First-principles data

When AlCoRuZr in F-43m is calculated with r²SCAN, the magnetization M is 0.00 μB/atom.
We ran r²SCAN on IrYZn in Cmcm and found that its absorption cross section per unit volume of a small sphere in water from 400 to 700 nm is 17 μm²/μm³ and its absorption cross section per unit volume of a small sphere in water from 700 to 1350 nm is 5.2 μm²/μm³.
When AlAsS4 in P222 is calculated with r²SCAN+rVV10, the electron effective mass along [010] is 1.2 m0, the a-axis electron effective mass is 2.7 m0 and the electron effective mass m_e* along the c direction is 3.0 m0.
When FePd6Sc in Fm-3m is calculated with r²SCAN, the V_zz at the Sc nucleus is 0.00 ×10²¹ V/m², the V_zz at the Fe nucleus is 0.00 ×10²¹ V/m², the V_zz at the Pd nucleus is 7.87 ×10²¹ V/m², the η of the EFG at Pd is 0.76, the size of the Pd NMR quadrupolar coupling C_Q is 126 MHz and the highest zero-field quadrupole resonance frequency of the Pd nuclei is 34.5 MHz.
We ran HSE on Ag4F7Ni in P-1 and found that its maximum absolute local magnetic moment on Ni (atomic-sphere integration) is 1.75 μ_B.
When Au2Cu2Ge in C2/m is calculated with r²SCAN (remark: elastically unstable), the stiffness coefficient c11 is 171 GPa, the stiffness coefficient c12 is 111 GPa, the stiffness coefficient c13 is 124 GPa, the stiffness coefficient c22 is 166 GPa, the stiffness coefficient c23 is 105 GPa and the stiffness coefficient c33 is 183 GPa.
When LiNdGe2 in Pnma is calculated with r²SCAN, the cell volume per atom is 20.7 Å³ per atom. When LiNdGe2 (Pnma) is measured, the volume is 20.35 Å³/atom (200 K, diffraction).
When BaBiNpO2 in P1 is calculated with r²SCAN+rVV10, the E_f is -2.52 eV per atom.